With r²SCAN, we obtain for a neutral vacant Al site in CdAl4As4S (space group R3m) (Wyckoff 3a, (x, y, z) = (0, 0, 0.2), Al-rich chemical potentials) a formation energy E_f of 4.61 eV.

With DD-RSH-CAM, we obtain for Be on the In site in ZnInGaO4 (IGZO) (space group R3m) a free-to-bound emission linewidth at 300 K (electron capture in charge state 0) of 0.70 eV.

Calculations on K4SnO4 (space group P-1) with r²SCAN yield a cell volume per atom of 20.0 Å3/atom. As measured, K4SnO4 (P-1) has a volume of 19.83 Å³/atom (diffraction).

Calculations on the (10-11) surface of Bi8Se3 (space group R-3m) (ending in Se over Bi, Bi and Bi) with r2SCAN+rVV10 yield a surface formation energy of 0.61 J/m^2.